formula & symmetry & system & method & remark & result & measured \\
\hline
tetragonal CsRbK₂OI₂ & I4mm, tetragonal & - & DFT-LDA & - & bulk modulus B 20 GPa & - \\
monoclinic Fr₂Tl₂I₃Br & Pm, monoclinic & - & r2SCAN meta-GGA & - & average electronic part of the relative permittivity 3.525; directionally averaged long-wavelength refractive index 1.877 & - \\
rhombohedral SrCaNiGa & R3m, rhombohedral & - & DFT (PBEsol) & - & bulk modulus B 27 GPa & - \\
tetragonal HfTi₂GaB & P4/mmm, tetragonal & - & BEEF-vdW & - & volume 16.5 A^3/atom & - \\
Mn2FeZn & F-43m & - & MS-B86bl & doubtful: it includes the strain energy of another functional's geometry & formation energy 0.24 eV atom⁻¹ & - \\
tetragonal InB₄PAs₄ & I-4, tetragonal & - & DFT (PBEsol) & - & formation energy 0.05 eV atom⁻¹ & - \\
orthorhombic Ga₄AlP₄As & Imm2, orthorhombic & (010)-plane biaxial strain: +1.6% & DFT (PBEsol) & without LO-TO splitting & ω_max(Γ) 438 cm-1 & - \\
TaCu & P4/nmm & - & SCAN & - & density of states within about 0.2 eV of the Fermi energy 0.885 states/eV per atom; mean magnitude of the group velocity on the Fermi surface 3.241 10⁵ m/s & - \\
L12 Mn₃Ge & - & uniaxial strain ε = -2.4% along [001] & DFT (PBEsol) & - & lowest ω_opt(Γ) (< 0 if imaginary) 187.3 cm-1 & - \\
AlB2-type calcium disilicide & - & at p = 5 GPa & DFT (PBEsol) & - & density of states within about 0.2 eV of the Fermi energy 0.478 states/eV per atom; mean magnitude of the group velocity on the Fermi surface 6.390 10⁵ m/s & - \\
KBC & P-6m2 & - & DFT (PBEsol) & doubtful: the gap is so narrow that the bands may be crossed or inverted & calculated energy band gap 0.10 eV & - \\
AgCu2VSe4 & P-42m & - & HISS+SOC & - & calculated energy band gap 2.03 eV & - \\
orthorhombic ZrRhPdPt & Pmmm, orthorhombic & - & DFT (PBEsol) & - & bulk modulus B 229 GPa & - \\
rhombohedral La₆BiS₁₂ & R-3, rhombohedral & - & BEEF-vdW & doubtful: it includes the strain energy of another functional's geometry & formation energy -1.78 eV atom⁻¹ & - \\
WRuN2 & P3m1 & - & MS-PBEl & - & (ρλ)_ab 10.10 10⁻¹⁶ Ω m²; out-of-plane (c-axis) ρλ product 9.275 10⁻¹⁶ Ω m² & - \\
orthorhombic PtTe & Cmcm, orthorhombic & - & PET-MAD-S 1.6 (machine-learned potential) & - & volume 21.9 A^3/atom & PtTe (P63/mmc): volume = 19.93 Å³/atom (diffraction) \\